Calculated properties

Compound  Space group  experimental value  Theory  Remark  Result
Ba2NdRuO6  C2/m  Ba2NdRuO6 (P21/c): ordered moment = 2.3 μB (powder, for Nd, 7 K, neutron diffraction)  r2SCAN+rVV10  4f moments left out  largest atomic moment 1.59 μB; magnetisation 0.00 T; lead of parallel spins over the best other order -42 meV per magnetic atom
KAgSe2  Pmmm  -  HSE  -  calculated band gap 0.00 eV
ScSbTe3  R3m  -  r²SCAN  -  bulk modulus 25 GPa
Zn2GeSiP4  I-4  -  HSE  -  calculated band gap 1.88 eV
Nb2Ru3Pt3  Pmmm  -  r²SCAN  -  density 14.93 g/cm³; energy above competing phases -25 meV/atom; cohesive energy 6.64 eV/atom; states at Fermi level 0.44 per eV per atom
ScMnPt2  P4/mmm  -  r²SCAN  -  shear modulus 71 GPa; Young's modulus 185 GPa
Ba3Ca2Si2N6  C2/c  -  HSE  -  calculated band gap 2.67 eV
CuZnP4O12  C2/c  -  r2SCAN+U  -  volume 11.7 Å³/atom